First-principles data

formula; space group; case; expt.; method; remark; result
Al2Ga2InP5; Cm; at the lattice parameters of InGa2Al2As5; -; HSE06@PBE; -; calculated direct band gap 1.864 eV
ZrHf3O8; Amm2; -; -; MACE-MPA-0+D3(BJ) (machine-learned potential); -; volume per atom 11 Å^3/atom
orthorhombic GeS; -; -; volume 20.48 Å³/atom (diffraction); DFT-LDA; -; volume per atom 19 Å^3/atom
ScMgSe2I; I-4m2; -; -; PET-OMAD-S (machine-learned potential); -; formation enthalpy -1.2 eV per atom
TlBiSe2; R-3m; +2.4% biaxial strain in the (0001) plane; -; DFT (PBEsol); -; strain perpendicular to the (0001) plane -2.832 %
HfMnSi; P63/mmc; -; -; r²SCAN+rVV10; doubtful: it includes the strain energy of another functional's geometry; formation enthalpy -0.3 eV per atom
Ga4TeSe3; P3m1; ε_[1-100] = +0.75%, uniaxial; -; PBE+D3(BJ); -; volume per atom 26 Å^3/atom
Mg2CaLi; P4/mmm; (001)-plane biaxial strain: +1.2%; -; DFT (PBE); -; strain perpendicular to the (001) plane -0.795 %
ZnCoO2; P-6m2; -; -; DFT (PBEsol); -; formation enthalpy -1.0 eV per atom
Bi4Ga4CdPt; C222; pressurized to 4.5 GPa; -; DFT (PBE); -; average DOS within approximately ±0.2 eV of the Fermi level 0.446 states/eV per atom
Sn2CGe; P63mc; -; -; DFT (PBEsol); -; average DOS within approximately ±0.2 eV of the Fermi level 0.223 states/eV per atom
Pb2SnTiO6; P4mm; -; -; DFT (PBE); -; "theoretical density 8.167 g/cm3; mean nearest-neighbour distance 2.064 angstrom; lattice parameter along the a axis 5.664 angstrom; cell parameter along the c axis 4.290 angstrom; shortest Pb nearest-neighbor distance 2.547 angstrom"
anatase TiO2; I41/amd; -; volume 12.01 Å³/atom (diffraction); PET-OMat-S (machine-learned potential); -; volume per atom 12 Å^3/atom
AgBaAs; P63/mmc; -; -; PBE+D3(BJ); -; "Voigt–Reuss–Hill shear modulus 32.92 GPa; Young's modulus E in the Hill approximation 80.78 GPa; elastic stiffness c11 110.7 GPa; elastic stiffness c12 33.93 GPa; elastic stiffness c13 25.55 GPa; elastic stiffness c33 67.19 GPa"
HfSTe; -; nanosheet, +1% in-plane biaxial strain; -; DFT (PBE); without LO-TO splitting; highest Γ-point phonon frequency 276 cm^-1
NiPtFe2; P2/m; -; -; r2SCAN meta-GGA; -; net spin moment 1.8 μB/atom